Computed values

## Ta2W2Se7Te (space group P1), +0.8% uniaxial strain along [001]
revTPSS results
remark: doubtful: the cells may differ in a second way, such as a distortion that only some of them made, so their differences needn't come from the stated change
DOS near EF (about ±0.4 eV): 0.473 states/eV per atom

## cubic AlCs₃F₆, uniaxially strained by -1% along [111]
DFT-r2SCAN results
electron effective mass: 0.44 m0

## rutile MgF₂ (space group P4₂/mnm), uniaxially strained by -3% along [100]
PBE+D3 results
atomic volume: 11.1 Å³ per atom
measured: unstrained MgF2 (P42/mnm): volume = 10.73 Å³/atom (diffraction)

## RuHf₂Sr₃O₉ (space group P4/mmm), in the Sr₃Ti₂RuO₉ lattice
DFT-PBEsol results
theoretical bandgap: 0.00 eV

## rock-salt BaSe (space group Fm-3m), +0.75% biaxial strain in the (001) plane
DFT-PBE results
atomic volume: 37.5 Å³ per atom
measured: unstrained BaSe (Fm-3m): volume = 35.94 Å³/atom (diffraction)

## HfWTe8 (space group P422)
revPBE results
DOS near EF (about ±0.2 eV): 0.301 states/eV per atom

## TiZr₂HfS₈ (space group P4̄m2)
DFT-r2SCAN results
electron effective mass: 0.28 m0

## Mg3CdZn2O6 (space group P3m1)
DFT-PBEsol results
unit-cell edge length a: 3.300 Å
lattice parameter c: 15.91 Å
density ρ: 4.562 g/cm^3
average nearest-neighbor distance: 1.986 Å